[DFT (PBE)] W3MoSi8 (tungsten molybdenum silicide) (Cmmm), (010) face, 11.8 Å thick film: nearest-neighbor distance averaged over all atoms = 2.570 Å, vertical distance between the film's topmost and bottommost nuclei = 10.35 Å, shortest interatomic distance d_min = 2.524 Å
[vdW-DF-cx] alpha-quartz SiO2 (P3221): calculated energy band gap = 5.72 eV; vs experiment: band gap = 9.0 eV (quartz, approximate)
[WC] rock-salt tin telluride, (001) face, 9.4 Å thick film: electron affinity χ = 3.98 eV; vs experiment: SnTe (cubic, Fm-3m): electron affinity = 4.5 eV (298 K)
[DFT (PBE)] Zn-In-Al compound ZnIn3Al6 (P1): volume = 20.8 Å^3/atom
[DFT (PBE)] KMgZn3AsO3 (Amm2): avg. distance from Mg to its 2 NNs = 1.939 Å
[DFT (PBEsol)] B1 scandium monosulfide, (001) face, 10.3 Å thick film: electronic DOS in a window of about ±0.2 eV centered on the Fermi energy = 0.631 states/eV per atom
[DFT (PBE)] Sr4In2PN (Amm2) (remark: without LO-TO splitting): highest-frequency Γ mode without LO–TO splitting = 333 cm⁻¹
[DFT (PBEsol)] TaNb3O8 (tantalum niobium oxide) (Cmmm): electronic DOS in a window of about ±0.4 eV centered on the Fermi energy = 0.474 states/eV per atom
[DFT (PBE)] sodium bismuth sulfide (R-3m) (remark: doubtful: it includes the strain energy of another functional's geometry): formation enthalpy = -0.74 eV/atom
[SevenNet-0 (machine-learned potential)] NbRu2Ti (Fm-3m), (110) surface, 6.6 Å film: γ_surf = 1.52 J/m²
[DFT (PBEsol)] ZnCr2O2Se2 (Cm), neutral Cr vacancy defect (Vac_Cr) (site 2 of 3), 28-site supercell (remark: doubtful: the moment doesn't fit the electron count, so bands are partly filled on this k-mesh): total spin moment ms of the cell = 18.54 μ_B, maximum local spin moment = 2.326 μ_B
[DFT (PBE)] wurtzite indium antimonide (P63mc), (10-10) face, 16.1 Å thick film: nearest-neighbor distance averaged over all atoms = 2.850 Å, vertical distance between the film's topmost and bottommost nuclei = 14.16 Å, shortest interatomic distance d_min = 2.791 Å
[r2SCAN meta-GGA] MgZnO2 (magnesium zinc oxide) (R3m), (11-20) face, 4.9 Å thick film: ionization potential = 5.64 eV
[DFT (PBEsol)] Ga4Al2Sb3As3 (Cm), (010) face, 18.8 Å thick film: electron affinity χ = 4.42 eV
[PET-OMAD-S (machine-learned potential)] ZrScBC2 (Cmcm): formation enthalpy = -0.69 eV/atom
[rev-vdW-DF2] hcp Ru (P63/mmc): electronic DOS in a window of about ±0.4 eV centered on the Fermi energy = 0.782 states/eV per atom
[DFT (PBEsol)] Ga3AsSb2 (P3m1), (11-20) surface, 4.3 Å film: electron affinity χ = 3.72 eV
[AM05] cubic Laves phase ZrV2, Ti incorporated on the Zr sublattice (Ti_Zr), doped with 25% titanium: electronic DOS in a window of about ±0.4 eV centered on the Fermi energy = 1.720 states/eV per atom
[HSE06@PBE] Ga2TeSe (R3m), two-dimensional structure, 4-layer-thick film: calculated energy band gap = 0.80 eV; vs experiment: GaTe0.5Se0.5 (alloy, monoclinic, C2/m): band gap = 1.8 eV (nanostructure, photoluminescence)
[r2SCAN meta-GGA] ZrCuSi2 (zirconium copper silicide) (P4/nmm), (100) face, 5.5 Å thick film: electronic DOS in a window of about ±0.2 eV centered on the Fermi energy = 0.520 states/eV per atom
[DFT-LDA] 1T-ferrous chloride, two-dimensional structure, 3-layer-thick film: workfunction = 5.35 eV
[PET-OMat-S (machine-learned potential)] Co-Ni-Al compound CoNiAl2 (Pmc21): minimum optical phonon frequency ω_min at the Γ point (imaginary modes negative) = 73.71 cm⁻¹
[r2SCAN meta-GGA] SnGeSi10 (Cm), P incorporated on the Si sublattice (P_Si) (site 8 of 10), doped with 3.33% phosphorus: lattice parameter a = 14.47 Å, length of lattice vector b = 3.928 Å, cell parameter along the c axis = 9.317 Å, ⟨d⟩ from the doped site to its 4 NNs = 2.354 Å, volumetric strain based on volume per atom = -0.532 %
[DFT (PBEsol)] tantalum pentoxide (Pmmn): calculated energy band gap = 2.27 eV; vs experiment: Ta2O5 (phase not stated): band gap = 4.0 eV
[DFT-LDA] PtNiSi2 (Pmc21), (010) surface, 11.7 Å film: electronic DOS in a window of about ±0.2 eV centered on the Fermi energy = 0.514 states/eV per atom
[DFT (PBEsol)] Bi3SbSe2Te4 (Cm): volume = 31.2 Å^3/atom
[DFT-LDA] In2GaSb3 (indium gallium antimonide) (P3m1), (11-20) face, 4.5 Å thick film: electron affinity χ = 3.82 eV
[DFT-LDA] Ti2VCN2 (P3m1), neutral Ti vacancy defect (Va_Ti) (next to 6 N), 24-site supercell: electronic DOS in a window of about ±0.4 eV centered on the Fermi energy = 0.353 states/eV per atom
[RPBE+D3] InGaSSe (P63mc), sheet, 4 layers: calculated energy band gap = 0.95 eV
[DFT (PBEsol)] Ni-Cu compound NiCu, (100) slab, parent-cubic {111} orientation, thickness of about 8 Å, with replacement of the outermost copper by silver: spin polarization near EF = -52.39 %
[DFT (PBEsol)] ZrSiO4 (Imm2), neutral O vacancy (site 2 of 4), 36-atom cell: average outward displacement of the defect's nearest neighbors = -0.339 Å, maximum host-atom displacement = 0.343 Å
[CHGNet 0.3.0 (machine-learned potential)] Ni-Fe compound NiFe (Cccm), (001) face, 8.7 Å thick film: γ_surf = 1.57 J/m²